| Compound | Space group | measured | Theory | Calculated band gap [eV] |
|---|---|---|---|---|
| tetragonal LaVO4 | I41/amd | LaVO4 (P21/c): optical gap 3.4 eV (roughly, from a Tauc plot that assumes an indirect gap, at room temperature, by diffuse reflectance, on a polycrystal) | DD-r2SCANH+SOC | 5.67 |